DFT results

With LDA, we obtain for L12 Au₃Pd (Pm3̄m) a mean magnitude of the group velocity on the Fermi surface of 8.848 10⁵ m/s. Calculations on IrCo3 (Pm-3m) (on the lattice of TaCo3) with AM05 (remark: doubtful) yield a mean magnitude of the group velocity on the Fermi surface of 2.749 10⁵ m/s. With revTPSS, we obtain for IrPt2 (Immm) (+3% biaxial strain in the (001) plane) a mean magnitude of the group velocity on the Fermi surface of 3.399 10⁵ m/s. With PBE, we obtain for CoSe (cobalt monoselenide) (P6₃/mmc) (uniaxial strain ∥ [0001]: -2.4%) (remark: doubtful) a mean magnitude of the group velocity on the Fermi surface of 3.353 10⁵ m/s. Calculations on Mo₂PtRh (Pmm2) (ε_biax = +0.8% in the (100) plane) with RPBE (remark: doubtful) yield a mean magnitude of the group velocity on the Fermi surface of 4.115 10⁵ m/s. Calculations on Cr₃Si (trichromium silicide) (Fm3̄m) with PBEsol yield a mean magnitude of the group velocity on the Fermi surface of 2.937 10⁵ m/s, an isotropic shear modulus μ (Hill approximation) of 93.31 GPa, a Young's modulus (Voigt–Reuss–Hill average) of 246.7 GPa, an elastic constant C11 of 300.3 GPa, an elastic constant C12 of 196.1 GPa and an elastic constant C44 of 137.7 GPa. Experiment gives Cr3Si (Pm-3n) a shear modulus of 137 GPa and a Young's modulus of 342 GPa (single crystal, Voigt-Reuss mean of ultrasonic elastic constants). With LDA, we obtain for half-Heusler CoNbSb (ε_biax = +0.8% in the (001) plane) a mean magnitude of the group velocity on the Fermi surface of 2.099 10⁵ m/s, a strain energy per atom of 2.262 meV/atom and a mean in-plane stress σ∥ (positive = tensile) of 2.570 GPa. Calculations on Cd₂EuNa (P4/mmm) with LAK (remark: doubtful) yield a mean magnitude of the group velocity on the Fermi surface of 5.372 10⁵ m/s.